GGA-PBE predicts that LaZn4 [Cmcm] has a formation energy of -0.34 eV/atom. As measured, it has a formation enthalpy of -162 kJ/mol (powder, 298 K, solution calorimetry in liquid tin). GGA-PBE gives B6 Nb1 Ti2 [P6/mmm, no. 191] a formation energy of -0.96 eV/atom.